Ge3Si3N8 (space group P-6), neutral Si-on-Ge antisite, 28-atom cell
functional: DFT-PBE
calculated widest band gap in the vicinity of the Fermi level: 2.988 eV
calculated gap between the highest occupied and lowest unoccupied levels: 2.988 eV

La2Lu2O9Y2 (space group P3m1), F_O center (next to 3 La and 1 Lu), 1-in-27 replacement
functional: DFT-PBE
calculated widest band gap in the vicinity of the Fermi level: 2.597 eV
calculated gap between the highest occupied and lowest unoccupied levels: 0.497 eV

ordered Mg0.5Zn0.5O (space group R-3m), biaxially strained by -1.6% in the (0001) plane ({111} in cubic notation)
functional: RPBE
calculated widest band gap in the vicinity of the Fermi level: 2.576 eV
calculated gap between the highest occupied and lowest unoccupied levels: 2.576 eV
expt.: Mg0.5Zn0.5O (alloy): band gap = 4.5 eV (film)

S5SeZn6 (space group P3m1), Sb_S center (site 3 of 5), 1-in-20 replacement
functional: DFT-PBE
remark: doubtful: the moment doesn't fit the electron count, so bands are partly filled on this k-mesh
calculated widest band gap in the vicinity of the Fermi level: 0.818 eV
calculated gap between the highest occupied and lowest unoccupied levels: 0.000 eV

AgAuO (space group Cmme)
functional: B3LYP
calculated widest band gap in the vicinity of the Fermi level: 1.986 eV
calculated gap between the highest occupied and lowest unoccupied levels: 1.986 eV

ordered Hf0.5Ti0.5O2 (space group Pmc21)
functional: DFT-PBEsol
calculated widest band gap in the vicinity of the Fermi level: 2.750 eV
calculated gap between the highest occupied and lowest unoccupied levels: 2.750 eV
expt.: Hf0.5Ti0.5O2 (orthorhombic, Pbcn): optical gap = 3.42 eV (film, annealed, indirect allowed transition, XPS Hf:Ti 0.38:0.62, optical absorption)

ordered W0.75Mo0.25S2 (space group Imm2), Sb_Mo center, 1-in-4 replacement
functional: HSEsol
calculated widest band gap in the vicinity of the Fermi level: 0.727 eV
calculated gap between the highest occupied and lowest unoccupied levels: 0.000 eV
expt.: W0.75Mo0.25S2 (alloy, P63/mmc): optical gap = 1.9 eV (1 layer, reflectance contrast at room temperature)

Bi3S6Sb, two-dimensional structure
functional: AM05
calculated widest band gap in the vicinity of the Fermi level: 1.029 eV
calculated gap between the highest occupied and lowest unoccupied levels: 1.029 eV

SrAl4O7 (space group C2/c), neutral O interstitial, 24-atom cell
functional: HSE06@PBE
calculated widest band gap in the vicinity of the Fermi level: 5.502 eV
calculated gap between the highest occupied and lowest unoccupied levels: 5.502 eV
expt.: SrAl4O7 (C2/c): optical gap = 5.11 eV (powder, doped with 15% Dy3+, combustion synthesis, UV absorption)

Ge2Si (space group P3m1), neutral Si-on-Ge antisite (site 8 of 8), 36-atom cell
functional: DFT-HSE06
calculated widest band gap in the vicinity of the Fermi level: 1.067 eV
calculated gap between the highest occupied and lowest unoccupied levels: 1.067 eV

kesterite-type copper zinc tin sulfide, ε_biaxial = +2%, strain plane (001)
functional: revPBE+D3(BJ)
calculated widest band gap in the vicinity of the Fermi level: 0.267 eV
calculated gap between the highest occupied and lowest unoccupied levels: 0.129 eV

O8Sc4Sn (space group C2/m)
functional: DFT-PBEsol
calculated widest band gap in the vicinity of the Fermi level: 3.429 eV
calculated gap between the highest occupied and lowest unoccupied levels: 3.429 eV

ordered In0.5Ga0.5S0.25Se0.75 (space group P3m1)
functional: PBE+D3(BJ)
calculated widest band gap in the vicinity of the Fermi level: 0.624 eV
calculated gap between the highest occupied and lowest unoccupied levels: 0.624 eV

ordered Cd0.5Zn0.5S0.5Se0.5 (space group P3m1), Al_Zn center, 1-in-9 replacement
functional: DFT-PBE
calculated widest band gap in the vicinity of the Fermi level: 0.561 eV
calculated gap between the highest occupied and lowest unoccupied levels: 0.000 eV
expt.: Cd0.5Zn0.5S0.5Se0.5 (wurtzite, P63mc): band gap = 2.45 eV (film, 300 K, optical transmission)

SnGeS3Se (space group P1), As substituting for S (site 1 of 3), 1 in 18
functional: DFT-r2SCAN
calculated widest band gap in the vicinity of the Fermi level: 1.143 eV
calculated gap between the highest occupied and lowest unoccupied levels: 1.143 eV

ordered In0.5Ga0.25Al0.25N (space group I-4), ε_biaxial = +1.5%, strain plane (001)
functional: HSE06@PBE
calculated widest band gap in the vicinity of the Fermi level: 1.902 eV
calculated gap between the highest occupied and lowest unoccupied levels: 1.902 eV

BiClO4Sc2 (space group P4/mmm), P_O center, P doping level: 25%
functional: MS2
remark: doubtful: the moment doesn't fit the electron count, so bands are partly filled on this k-mesh
calculated widest band gap in the vicinity of the Fermi level: 0.730 eV
calculated gap between the highest occupied and lowest unoccupied levels: 0.000 eV

HfO8Sn3 (space group C2/m)
functional: DFT-PBE
calculated widest band gap in the vicinity of the Fermi level: 1.777 eV
calculated gap between the highest occupied and lowest unoccupied levels: 1.777 eV

Rb3CuO2 (space group P21/c), K substituting for Rb (site 2 of 3), 1 in 12
functional: DFT-HSE06
calculated widest band gap in the vicinity of the Fermi level: 3.177 eV
calculated gap between the highest occupied and lowest unoccupied levels: 3.177 eV

ordered Ga0.5Al0.5As (space group P-4m2), Si_Al center, doped at 1 in 8, biaxially strained by +2% in the (001) plane
functional: DFT-PBE
calculated widest band gap in the vicinity of the Fermi level: 0.528 eV
calculated gap between the highest occupied and lowest unoccupied levels: 0.000 eV

O9Pb3Ti2Zr (space group Pmm2), N_O center (site 2 of 6), N doping level: 11.1%
functional: DFT-r2SCAN
calculated widest band gap in the vicinity of the Fermi level: 1.826 eV
calculated gap between the highest occupied and lowest unoccupied levels: 0.000 eV

ordered SnS0.5Se0.5 (space group Pmn21)
functional: DFT (LDA)
calculated widest band gap in the vicinity of the Fermi level: 0.749 eV
calculated gap between the highest occupied and lowest unoccupied levels: 0.749 eV

ordered AlP0.8As0.2 (space group I-4), Al_As^0 center, 40-atom supercell
functional: r²SCAN+D3(BJ)
remark: doubtful
calculated widest band gap in the vicinity of the Fermi level: 0.502 eV

scheelite-type hafnium germanate, Hf_Ge^0 center, 24-atom supercell
functional: HSE06@PBE
calculated widest band gap in the vicinity of the Fermi level: 6.139 eV
calculated gap between the highest occupied and lowest unoccupied levels: 6.139 eV

ordered W0.5Mo0.5S2 (space group P-6m2)
functional: DFT-HSE06
calculated widest band gap in the vicinity of the Fermi level: 1.398 eV
calculated gap between the highest occupied and lowest unoccupied levels: 1.398 eV
expt.: W0.5Mo0.5S2 (alloy, P63/mmc): band gap = 1.4 eV (photoluminescence at ambient conditions)

LaCuOS (lanthanum copper oxysulfide) (space group P4/nmm)
functional: HSEsol
calculated widest band gap in the vicinity of the Fermi level: 2.803 eV
calculated gap between the highest occupied and lowest unoccupied levels: 2.803 eV
expt.: band gap = 3.1 eV (298 K)

InSbSe2Te, two-dimensional structure
functional: HSEsol
calculated widest band gap in the vicinity of the Fermi level: 0.997 eV
calculated gap between the highest occupied and lowest unoccupied levels: 0.997 eV

ordered In0.5GaAl0.5O3 (space group Cm)
functional: DFT-PBE
calculated widest band gap in the vicinity of the Fermi level: 2.085 eV
calculated gap between the highest occupied and lowest unoccupied levels: 2.085 eV

ordered Cd0.5Zn0.5S (space group P-4m2), Cd_Zn^0 center, 32-atom supercell
functional: HSE06@PBE
calculated widest band gap in the vicinity of the Fermi level: 2.412 eV
calculated gap between the highest occupied and lowest unoccupied levels: 2.412 eV

O4Sn3Zn (space group Pmm2)
functional: HSE03
calculated widest band gap in the vicinity of the Fermi level: 0.929 eV
calculated gap between the highest occupied and lowest unoccupied levels: 0.929 eV

ordered Hg0.5Zn0.5S0.875Se0.125 (space group P3m1)
functional: RPBE
calculated widest band gap in the vicinity of the Fermi level: 0.292 eV
calculated gap between the highest occupied and lowest unoccupied levels: 0.292 eV

marcasite-type ruthenium diphosphide
functional: DFT-PBE
calculated widest band gap in the vicinity of the Fermi level: 0.498 eV
calculated gap between the highest occupied and lowest unoccupied levels: 0.498 eV
expt.: band gap = 1.0 eV (powder, 300 K, handbook value)